hybrid DFT (HSE06) predicts that UMoO6 (uranium molybdenum oxide) (P2_1/c, #14) has a computed smallest direct gap of 4.24 eV, a computed band gap in the presence of spin-orbit coupling of 3.97 eV and a computed direct band gap with SOC of 4.00 eV.
hybrid DFT (HSE06) gives ordered Rb1.5K0.5USe3 (C2/m, #12) a computed smallest direct gap of 2.53 eV.
hybrid DFT (HSE06) predicts that FeGa2SSe3 (P1, #1) has a computed smallest direct gap of 2.81 eV.
hybrid DFT (HSE06) gives C4H6F4O2 (P21/c) a computed smallest direct gap of 7.93 eV and a computed band gap in the presence of spin-orbit coupling of 7.93 eV.
Experiment gives B6O12SeZn4 (I-43m) a band gap of 4.42 eV (optical). hybrid DFT (HSE06) predicts that B6O12SeZn4 (I-43m, #217) has a computed smallest direct gap of 6.20 eV and a computed band gap in the presence of spin-orbit coupling of 6.15 eV.
hybrid DFT (HSE06) predicts that F4GeMg (C2, #5) has a computed smallest direct gap of 5.67 eV and a computed band gap in the presence of spin-orbit coupling of 5.67 eV.
hybrid DFT (HSE06) gives C9H7Cl2NO (P-1, #2) a computed smallest direct gap of 2.78 eV and a computed band gap in the presence of spin-orbit coupling of 2.70 eV.
hybrid DFT (HSE06) gives Ba3CeTiS6 (R-3c) a computed smallest direct gap of 2.09 eV.
r²SCAN+U gives CrO6PbSb (P-31c, #163) a computed smallest direct gap of 0.32 eV and a computed band gap in the presence of spin-orbit coupling of 0.18 eV.
r²SCAN+rVV10 predicts that Pb2IrBr8 (lead iridium bromide) (P-1, #2) has a computed smallest direct gap of 0.15 eV.
hybrid DFT (HSE06) predicts that LiSrP (lithium strontium phosphide) (P6_3/mmc, #194) has a computed smallest direct gap of 2.17 eV and a computed band gap in the presence of spin-orbit coupling of 2.07 eV.
hybrid DFT (HSE06) gives Ca2Pd3O8 (calcium palladium oxide) (C2/m, #12) a computed smallest direct gap of 2.97 eV and a computed band gap in the presence of spin-orbit coupling of 2.82 eV.
r²SCAN+rVV10 gives C5H10N10O2 (P-1, #2) a computed smallest direct gap of 3.57 eV.
hybrid DFT (HSE06) gives C12H15ClO3 (P21) a computed smallest direct gap of 5.37 eV and a computed band gap in the presence of spin-orbit coupling of 5.37 eV.
Measurements on AlP (cubic, F-43m) find a smallest direct gap of 3.6 eV (4.2 K, at Γ point). DFT (r2SCAN) gives AlP (aluminum phosphide) (P4_2/mnm, #136) a computed smallest direct gap of 2.21 eV.
hybrid DFT (HSE06) gives Fr3Cm(PO4)2 (P-3m1, #164) a computed smallest direct gap of 5.78 eV and a computed band gap in the presence of spin-orbit coupling of 5.09 eV.